Computed values

PET-MAD-S 1.6 (machine-learned potential) run on SnSi7C8 (R3m), (0001) biaxial strain, ε = +2% finished: average volume per atom = 11.5 Å^3/atom
DFT-PBEsol run on Al2CrTeO8 (Cmmm) finished: average volume per atom = 9.7 Å^3/atom
DFT-PBEsol run on Rh3Ru5 (P2/m), P = 4 GPa finished: average volume per atom = 13.3 Å^3/atom
DFT-PBEsol run on CaO2 (C2/c) finished: average volume per atom = 12.2 Å^3/atom
PET-OMat-S (machine-learned potential) run on LaAu2CdGa2 (P-3m1) finished: average volume per atom = 21.6 Å^3/atom
SCAN run on AlB6As7 (R3) finished: average volume per atom = 14.8 Å^3/atom
MACE-MPA-0 (machine-learned potential) run on Ba4AsBr5 (Immm) finished: average volume per atom = 41.3 Å^3/atom
r²SCAN+rVV10 run on ScCr2AlO6 (R3) finished: average volume per atom = 9.8 Å^3/atom
DFT (LDA) run on MgAl2SnO6 (P-3m1), P = 6 GPa finished: average volume per atom = 10.2 Å^3/atom
DFT-PBEsol run on Nb2AlC MAX phase finished: average volume per atom = 14.3 Å^3/atom
DFT-PBEsol run on Al4AsSb3 (I-42m) finished: average volume per atom = 27.4 Å^3/atom
PET-OMat-S+D3(BJ) (machine-learned potential) run on Cs2TlAlCl6 (Fm-3m), -1.5% biaxial strain in the (111) plane finished: average volume per atom = 30.8 Å^3/atom
HSE06+D3 run on BI3 (P63/m), P = 6 GPa finished: average volume per atom = 28.5 Å^3/atom [observed: BI3 (P63/m) at ambient pressure: volume = 38.96 Å³/atom (diffraction)]
rev-vdW-DF2 run on Hf2TaSe6 (R-3), (0001) biaxial strain, ε = -1.6% finished: average volume per atom = 23.0 Å^3/atom
DFT-PBEsol run on Sr2AgHgBi2 (P3m1), (0001) biaxial strain, ε = +1.5% finished: average volume per atom = 30.3 Å^3/atom
HSE06+D3(BJ) run on TaPt3Se8 (C2/m), -1.6% uniaxial strain along [001] finished: average volume per atom = 20.3 Å^3/atom
rSCAN run on ScTaO4 (Cmmm), -2% uniaxial strain along [010] finished: average volume per atom = 11.7 Å^3/atom
DFT-PBEsol run on double perovskite Ba2FeMoO6 (Fm-3m) finished: average volume per atom = 12.9 Å^3/atom [observed: volume = 13.13 Å³/atom (diffraction)]
DFT-HSE06 run on Cs4Ta3NbO12 (Im-3m) finished: average volume per atom = 13.8 Å^3/atom
DFT-r2SCAN run on Cs2KYBr6 (Fm-3m) finished: average volume per atom = 40.7 Å^3/atom
MACE-MPA-0 (machine-learned potential) run on YNiSn2 (Cmcm) finished: average volume per atom = 22.4 Å^3/atom
DFT-r2SCAN run on Al2PAs (R3m), (10-10) biaxial strain, ε = -1.6% finished: average volume per atom = 21.2 Å^3/atom
DFT-HSE06 run on PbO2 (I41/amd) finished: average volume per atom = 15.7 Å^3/atom [observed: PbO2 (P42/mnm): volume = 13.88 Å³/atom (diffraction)]
DFT-PBEsol run on C4H7BrINTe2 (Cc), uniaxial strain ∥ [001]: -1% finished: average volume per atom = 15.8 Å^3/atom
DFT-PBEsol run on CsAuSe2 (P4/mbm), P = 1 GPa finished: average volume per atom = 30.2 Å^3/atom
r²SCAN+D4 run on Al4PAs3 (Amm2) finished: average volume per atom = 22.0 Å^3/atom
MACE-MPA-0 (machine-learned potential) run on BeHgMgS3 (Imm2) finished: average volume per atom = 21.1 Å^3/atom
DFT-PBEsol run on HfTaNbN3 (P3m1) finished: average volume per atom = 10.8 Å^3/atom
DFT-r2SCAN run on BaPb3 (R-3m), +0.75% uniaxial strain along [0001] finished: average volume per atom = 34.4 Å^3/atom
DFT-PBEsol run on SmSF (P4/nmm), P = 8 GPa finished: average volume per atom = 15.7 Å^3/atom [observed: SmSF (P4/nmm) at ambient pressure: volume = 17.29 Å³/atom (diffraction)]
DFT-PBEsol run on Cd3Hg2Se2Te3 (Cm) (remark: doubtful: it relaxed to a cell whose proportions differ from the given one's by over 8%) finished: average volume per atom = 32.0 Å^3/atom
DFT-r2SCAN run on Mg2RuH6 (Fm-3m), uniaxial strain ∥ [111]: +1% finished: average volume per atom = 8.0 Å^3/atom